Simulation summary

Q: What does r²SCANh give for Al3Li3S2Se4 (space group Fdd2)?
A: The volume is 21.9 Å³/atom.

Q: What does r²SCAN+rVV10 give for Ba2Bi2S3Se2 (space group Amm2)?
A: The volume is 29.6 Å³/atom.

Q: What does r²SCAN+rVV10 give for Cl4MoTl (space group C2/c)?
A: The volume is 24.6 Å³/atom.

Q: What does r²SCAN+D4 give for Br7NbSeSi (space group C2)?
A: The volume is 31.7 Å³/atom.

Task: estimate the GGA-PBEsol result for BeIrLu (space group P6_3/mmc).
Answer: volume 16.2 Å³/atom

Task: estimate the r²SCAN result for BaCsCuF5 (space group C2/c).
Answer: volume 21.9 Å³/atom

Q: What does r²SCAN give for Na3GaTeO6 (space group C2)?
A: The volume is 11.6 Å³/atom.

Task: estimate the r²SCAN result for B2CaCo2 (space group I4/mmm).
Answer: volume 12.4 Å³/atom

Task: estimate the r²SCAN+D4 result for (P3N3Br6)(Br2) (space group Cm).
Answer: volume 29.0 Å³/atom

Q: What does r²SCAN give for AlCuMg (space group Cmcm)?
A: The volume is 15.5 Å³/atom.

Q: What does r²SCAN+U give for NiV2O6 (space group C2/c)?
A: The volume is 13.1 Å³/atom.
In the lab, NiV2O6 (P-1) shows a volume of 10.88 Å³/atom (diffraction).

Q: What does r²SCAN+D4 give for Sb2Te2Se (space group R3m)?
A: The volume is 31.1 Å³/atom.
As measured, Sb2Te2Se (R-3m) has a volume of 30.32 Å³/atom (302 K, diffraction).